Simulation summary

[r2SCAN+rVV10] AgAuSn₂Te₄ [P2/m]: E_f = -0.17 eV atom⁻¹
[DFT-r2SCAN] Y₃CoSn₃ [C2/m]: E_f = -0.68 eV atom⁻¹
[DFT-r2SCAN] LiTlMoO4 [Cm]: E_f = -2.00 eV atom⁻¹
[DFT-r2SCAN] RbCdClF2 [P4mm]: E_f = -2.36 eV atom⁻¹
[DFT-r2SCAN] VMo₂CoP₄ [P3̄m1]: E_f = -0.71 eV atom⁻¹
[DFT-r2SCAN] PbHf(AsO₄)₂ [C2/m]: E_f = -2.00 eV atom⁻¹
[r2SCAN+U] NaBa₂PuO₆ [Fm3̄m]: E_f = -2.77 eV atom⁻¹
[r2SCAN+rVV10] ZrH₂I₂Br₂ [C2/m]: E_f = -0.90 eV atom⁻¹
[DFT-r2SCAN] LiNbFeSi [F-43m]: E_f = -0.33 eV atom⁻¹
[r2SCAN+rVV10] RbPdPS4 [I4/mcm]: E_f = -0.73 eV atom⁻¹
[r2SCAN+U+rVV10] Al₂TiCl₈ [P2₁/c]: E_f = -1.78 eV atom⁻¹
[r2SCAN+rVV10] AlP₃N₃Cl₉ [Pmn2₁]: E_f = -1.03 eV atom⁻¹
[DFT-r2SCAN] BaPdO₃ [C2/m]: E_f = -1.65 eV atom⁻¹
[DFT-r2SCAN] La₇Sn [Fm3̄m]: E_f = -0.22 eV atom⁻¹
[DFT-r2SCAN] PtGa [P6₃/mmc]: E_f = -0.71 eV atom⁻¹ [observed: PtGa (P213): formation enthalpy -0.5939 eV/atom (298 K, direct synthesis calorimetry)]
[r2SCAN+rVV10] C₁₆H₁₅NO₄ [P1̄]: E_f = -0.24 eV atom⁻¹
[DFT-r2SCAN] Ni₂RhZn₂ [C2/m]: E_f = -0.18 eV atom⁻¹
[r2SCAN+rVV10] Y₃Te₄ [I4/mmm]: E_f = -1.64 eV atom⁻¹
[DFT-r2SCAN] Ba₂NiSn₃ [Fmmm]: E_f = -0.58 eV atom⁻¹
[DFT-r2SCAN] La₂Rh₃AgSn₄ [P4̄m2]: E_f = -0.71 eV atom⁻¹
[DFT-r2SCAN] La4Ni2Ag5 [P2/m]: E_f = -0.25 eV atom⁻¹
[r2SCAN+rVV10] K2PtCl6 [I4/m]: E_f = -1.52 eV atom⁻¹ [observed: K2PtCl6 (Fm-3m): formation enthalpy -1259 kJ/mol (298.15 K)]
[DFT-r2SCAN] LiCuPdF₆ [P4₂nm]: E_f = -1.97 eV atom⁻¹
[DFT-r2SCAN] Ti₄Cu₂N [Fd3̄m]: E_f = -0.72 eV atom⁻¹